Simulation summary

According to DD-r2SCANH with spin-orbit coupling, HNbO4Rb2 (space group P1) has a DD-r2SCANH minimum direct gap minus fundamental gap of 0.45 eV.
According to Boltzmann equation in r2SCAN, BaO8PbW2 (space group I-4) (temperature: 300) has a mean phonon thermal conductivity at 300 K calculated with the r2SCAN functional of 0.77 W/(m K), a minimum over directions of the lattice thermal conductivity κl at 300 K from r2SCAN Boltzmann transport of 0.75 W/(m K), an anisotropy factor κ_lat(max)/κ_lat(min) at T = 300 K from the BTE with the r2SCAN meta-GGA of 1.05, a mean fractional phonon linewidth at T = 300 K from r²SCAN Boltzmann transport calculations of 6.2 % and an off-diagonal share of the lattice thermal conductivity at 300 K from r2SCAN Boltzmann transport of 40 %.
At the linear response in PBEsol level, AcC2 (space group I4/mmm) shows an electron-phonon coupling constant λ of 0.44.
At the r2SCAN meta-GGA level, LiNaO2Zn (space group P3m1) shows a static εr of 9.0.
At the HSE06 hybrid DFT level, CuLiO2 (space group P21/c) shows a calculated Eg^dir of 2.44 eV.
At the r2SCAN, averaged at 300 K level, CrCsTe2 (space group R-3m) shows an average hole effective mass of 0.90 m₀.
According to r2SCAN meta-GGA, MgO9SV2 (space group P4/nmm) has a mean atomic volume of 14.3 Å^3/atom.
At the rev-vdW-DF2 level, B3I2Li2N3 (space group P321) shows a calculated E_gap of 4.00 eV.
At the r2SCAN+rVV10 level, O3PbTi (space group R-3c) shows a lowest zone-centre optical mode frequency of -155 cm-1 and a highest Γ-point phonon frequency including LO–TO splitting of 810 cm-1.
Measurements on Rh3Sc (Pm-3m) find a volume of 14.81 Å³/atom (diffraction). According to r2SCAN meta-GGA, L12 Rh3Sc has a mean atomic volume of 14.8 Å^3/atom.
According to r2SCAN meta-GGA, PTe2Zr2 (space group R-3m) has a mean atomic volume of 26.1 Å^3/atom.
According to r2SCAN, of the electrons alone, at long wavelengths, Cs2F6GaK (space group Fm-3m) has an index of refraction of 1.490 and a birefringence δ of 0.000.
According to r2SCAN meta-GGA, In2Li2Zn (space group P4/m) has a net spin moment of 0.00 μB/atom.
According to a learned potential, on a structure that the potential relaxed and DFT didn't, SnCSb (space group P-3m1) has a volume of the MLFF-optimized structure without DFT optimization of 23.00 Å^3/atom, an E_f (MLIP energy and geometry, not DFT-relaxed) of 0.047 eV per atom and an energy relative to competing phases from a machine-learning potential, on a geometry optimized with the potential but not with DFT of 70 meV/atom.
According to r2SCAN meta-GGA, Ag4InY (space group F-43m) has a theoretical density of 8.79 g/cc, an E_coh per atom of 3.25 eV per atom and a DOS at the Fermi level of 0.063 per eV per atom.
Experiment gives F2Hg (Fm-3m) a formation enthalpy of -405 kJ/mol, or -1.4 eV/atom (298 K). At the optB86b-vdW level, fluorite-type F2Hg shows a formation energy from the elements of -1.48 eV per atom.